DFT results

BeZnGe2As4 in I-42m | HSE | magnetic moment per atom: 0.0 Bohr magnetons per atom
Mg4V2O9 in P-3c1, no. 165 | r²SCAN | modulus of rigidity: 71 GPa | elastic modulus: 188 GPa
Gd2Al3 in R-3m, no. 166 | r²SCAN | largest atom-resolved magnetic moment: 7.43 μ_B | magnetisation μ_0M: 0.00 T | absolute value of the spin polarization at E_F: 0.00 % | energy gain of the FM state over the most stable alternative spin configuration: -10 meV per magnetic atom
Ag6Mo10O33 in P-1, no. 2 | r²SCAN | magnetic moment per atom: 0.0 Bohr magnetons per atom
Hf4SiN3 in P63/mmc, no. 194, (10-11) surface | r²SCAN | γ_surf: 2.0 J/m^2
Ag8Ga7BSe8S8 in P1, no. 1, (2-10) surface | r²SCAN | γ_surf: 0.4 J/m^2
BaSn3O4 in P-62c, no. 190 | r2SCAN, Reuss's bound at 300 K | bulk modulus in the Reuss approximation at T = 300 K from the r2SCAN meta-GGA: 34.5 GPa
MgPa2O6 in Immm, no. 71 | HSE | theoretical E_g^dir: 4.41 eV | theoretical E_g (with SOC): 4.35 eV
InAl2N3 in Cmc21, no. 36 | G0W0 with spin-orbit coupling | theoretical bandgap energy: 3.9 eV
SrSe3 in P-421m, no. 113, (100) surface | r²SCAN | ionization potential (IP): 5.6 eV
FeCo5 in Cmmm, no. 65, neutral Co vacancy defect (Vac_Co), cobalt-rich environment | r²SCAN | defect formation energy: 1.8 eV
Hf2Ga3Al in Cmmm, no. 65 | r²SCAN (remark: −0.12 eV on another face) | H adsorption energy (r2SCAN): -0.59 eV
FeRh6Ga5 in Cmmm, no. 65 | r²SCAN | density ρ: 10.50 g/cm^3 | E_hull (compound itself excluded from the hull): -1 meV per atom | cohesive energy E_c: 4.96 eV/atom | DOS at the Fermi level: 0.31 per eV per atom
ZnZrF6 in R-3, no. 148 | r²SCAN | bulk modulus B: 12 GPa
B2 LuZn in Pm-3m, no. 221, (110) surface | r²SCAN | work function: 3.8 eV
LaZnSbO in P4/nmm, no. 129, (102) surface | r²SCAN | ionization potential (IP): 3.5 eV
Pb3Ti2O7 in I4/mmm, no. 139, (001) surface | r2SCAN+rVV10 (remark: the crystal distorts in a learned potential) | electron affinity (semilocal DFT): 2.98 eV | ionization potential (semilocal DFT): 4.76 eV
KNaGdTaO5 in P4/nmm, no. 129 | r²SCAN (remark: the magnetic order is undecided) | magnetic moment per atom: 0.8 Bohr magnetons per atom
DyPd2Si2 in I4/mmm, no. 139 | r²SCAN | bulk modulus B: 144 GPa
Nb2Sn in P42/mnm, no. 136 | r²SCAN | density ρ: 8.84 g/cm^3 | E_hull (compound itself excluded from the hull): 89 meV per atom | cohesive energy E_c: 5.49 eV/atom | DOS at the Fermi level: 0.88 per eV per atom
La2GeS in R-3m, no. 166 | HSE | theoretical bandgap energy: 0.0 eV
CsCl-type MnNi, (110) surface | r²SCAN (remark: on (110), nearest to Mn and Ni) | r2SCAN H2O* dissociation barrier: 0.53 eV | dissociative adsorption barrier of gas-phase H2O (r2SCAN): 0.02 eV | E_ads(dissociated H2O, adjacent fragments, r2SCAN): -1.49 eV | H2O dissociation TS energy (r2SCAN): 0.023 eV
ErBiO3 in R3c | HSE (remark: 4f levels left out) | theoretical E_g^dir: 4.67 eV | theoretical E_g (with SOC): 4.16 eV
Sc3In2Te6 in C2/m, no. 12 | r2SCAN+rVV10 | density ρ: 5.54 g/cm^3 | E_hull (compound itself excluded from the hull): 42 meV per atom | cohesive energy E_c: 4.06 eV/atom | DOS at the Fermi level: 0.29 per eV per atom
Hf2(CN2)N2 in P-3m1, no. 164 | the study of doping limits (r2SCAN, against HSE06's band edges) | E_C − E_F at the n-type doping limit: 0.56 eV | E_pin(p-type) − E_VBM: 0.70 eV | larger of the n-type and p-type doping limits: 0.70 eV
PdCu3Au4 in P4/mmm, no. 123 | r²SCAN | modulus of rigidity: 31 GPa | elastic modulus: 87 GPa
PbMg8Hg7O16 in C2/m, no. 12 | B3LYP | average volume per atom: 14 Å³ per atom
MgV2O5 in Cmcm, no. 63 | r2SCAN+U | OH* binding free energy ΔG_OH: -0.41 eV | OER overpotential: 1.49 V | ΔG_O* − ΔG_OH*: 0.81 eV | distance of the descriptor ΔG(*O) − ΔG(*OH) from 1.6 eV: 0.79 eV
Mn2Fe3Ga3 in Pmmm, no. 47 | r²SCAN | average energy of a set of vacancies: 0.54 eV
NiMn2N2 in I4/mmm, no. 139, neutral N vacancy defect (Vac_N) | r²SCAN | total magnetic moment change ΔM upon vacancy formation: 2.76 μ_B
Cd2Zn3S5 in R3m, no. 160 | G₀W₀@r2SCAN (with r2SCAN's spin-orbit coupling added) | theoretical min. direct gap (G0W0, incl. SOC): 2.68 eV | theoretical minimum direct gap minus fundamental gap from G0W0 with spin-orbit coupling: 0.00 eV
NbMnSi in P-62m, no. 189 | r²SCAN | average volume per atom: 14 Å³ per atom [measured: volume 14.07 Å³/atom (diffraction)]